Al₂Co₃Mo₃ (R32, no. 155), Zn at the Al position (Zn(Al)), substitution level 1/8 / PBEsol / near-Fermi-level density of states (DOS, window half-width ≈ 0.4 eV) 0.880 states/eV per atom
Zn₂Cu₂PdTi₂ (R-3m, no. 166), neutral antisite Zn on the Pd sublattice (Zn(Pd)), supercell of 28 atoms / HSE06 / near-Fermi-level density of states (DOS, window half-width ≈ 0.4 eV) 0.302 states/eV per atom / spin polarization near EF 3.85 % / net μ_spin per cell 5.174 μ_B / maximum atom-resolved spin moment 0.550 μ_B
BaGeP2 (I-42d) / PBEsol / bulk modulus 51 GPa
Hg₂MgSe₂S (P1, no. 1) / r2SCAN / average distance from Se to its 4 nearest neighbors 2.642 Å
FeCuCl₃Br (P1, no. 1), neutral antisite Fe on the Cu sublattice (Fe(Cu)), supercell of 24 atoms / r2SCAN (remark: doubtful: the moment doesn't fit the electron count, so bands are partly filled on this k-mesh) / calculated largest gap near EF 0.334 eV / calculated electronic gap between occupied and empty levels 0.000 eV
InVSbF₆ (P3, no. 143), neutral F vacancy defect (Va(F)) (2-fold site), supercell of 27 atoms / vdW-DF / net μ_spin per cell 8 μ_B / maximum atom-resolved spin moment 2.615 μ_B
Mo₃W₂S₉Se, 2D sheet / PBEsol (remark: doubtful) / electron affinity (EA) 3.92 eV
Y₄Mg₅Ca (P4/mmm, no. 123), (101) facet, 11.1 Å thick film / PBEsol / E_surf 1.01 J m-2
Ru3GeSi2 (P4/mmm) / PBEsol (remark: without LO-TO splitting) / highest optical phonon frequency at Γ 444 1/cm
Zn₂AuTa (Cmmm, no. 65) / PBEsol / mean atomic volume 15.4 Å3/atom
Pt₃Nb (I4/mmm, no. 139), Pd at the Pt position (Pd(Pt)) (site 1 of 2), 3.7% Pd-doped / r2SCAN / near-Fermi-level density of states (DOS, window half-width ≈ 0.4 eV) 0.505 states/eV per atom
Cu₂SiSe₄ (I-42m, no. 121) / PET-OMat-S (machine-learned potential) / formation enthalpy -0.23 eV/atom
Sn₂Ta (Fddd, no. 70), (010) facet, 9.8 Å thick film / r²SCAN+SOC / work function φ 4.03 eV
Hf2SnSSe5 (P3m1), neutral Se-on-Sn antisite, 36-atom cell / HSE06+D3(BJ) / calculated largest gap near EF 1.146 eV / calculated electronic gap between occupied and empty levels 1.146 eV
Al₅Ru₆Nb (Immm, no. 71), (001) facet, 6.4 Å thick film / SG4 (remark: doubtful: it includes the strain energy of another functional's geometry) / E_surf 2.61 J m-2
MgPSe₃ (R-3, no. 148), 2D sheet, 3-layer stack / MVS / effective mass of electrons 0.43 m0
AgZnInSe3 (Cm), (010) surface, 4.1 Å film / PBEsol / electron affinity (EA) 4.02 eV
NbAlO₄ (P2/c, no. 13), (001) facet, 12.2 Å thick film / MACE-MPA-0+D3(BJ) (machine-learned potential) / E_surf 1.45 J m-2
GeTe (R-3m, no. 166) / rVV10 / mean atomic volume 30.0 Å3/atom; vs measured: GeTe (Fm-3m): volume 27.27 Å³/atom (diffraction)
AlInScY (F-43m, no. 216), (110) facet, 10.0 Å thick film / r²SCAN+SOC / near-Fermi-level density of states (DOS, window half-width ≈ 0.2 eV) 0.597 states/eV per atom
Sn₂CuAu (R-3, no. 148), (11-20) facet, 11.0 Å thick film / HSE12s / calculated VBM–CBM gap 0.00 eV
SnGe₈Si (R3m, no. 160), Al at the Ge position (Al(Ge)) (site 4 of 8), substitution level 1/24 / PBEsol (remark: doubtful: it relaxed to a cell whose proportions differ from the given one's by over 8%) / near-Fermi-level density of states (DOS, window half-width ≈ 0.4 eV) 0.118 states/eV per atom
CdTlSbBr₆ (P312, no. 149), neutral Br self-interstitial (Brᵢ), supercell of 27 atoms / r2SCAN / displacement d_max of the most displaced host atom 1.395 Å
BiAu₂Ba₅ (Fmmm, no. 69), Rb at the Ba position (Rb(Ba)) (14-fold site), substitution level 1/20 / HSE06 / calculated electronic gap between occupied and empty levels 0.000 eV
Zr₃Hf₂C₂N₃ (I4/mmm, no. 139) / PBEsol / mean atomic volume 12.0 Å3/atom
CsClF6 (R-3), (11-20) surface, 3.9 Å film / r2SCAN / ⟨dNN⟩ 1.957 Å / vertical distance between the film's topmost and bottommost nuclei 2.790 Å / min. internuclear distance 1.780 Å
Bi₂AgS₃Cl (P2₁/m, no. 11), (010) facet, 9.9 Å thick film / HSE06@PBE / calculated Eg^dir 2.159 eV
AlCo₃Zr₂ (P6₃/mmc, no. 194) / PET-OMat-S (machine-learned potential) / mean atomic volume 14.4 Å3/atom
Y₃SeS₂ (P-3m1, no. 164), neutral Y vacancy defect (Vac(Y)) (next to 3 S and 3 Se), supercell of 24 atoms / rev-vdW-DF2 / near-Fermi-level density of states (DOS, window half-width ≈ 0.4 eV) 0.389 states/eV per atom
Li2BaCaP2 (P-3m1), (11-20) surface, 6.6 Å film / LDA / electron affinity (EA) 2.32 eV
Al₂Pd₄YCa (P-6m2, no. 187), Ta at the Y position (Ta(Y)), substitution level 1/4 / HSE06 / substitutional energy 2.62 eV
Sr2Pd3AgBi4 (P-4m2), neutral Ag interstitial, 30-atom cell / r2SCAN / near-Fermi-level density of states (DOS, window half-width ≈ 0.4 eV) 0.395 states/eV per atom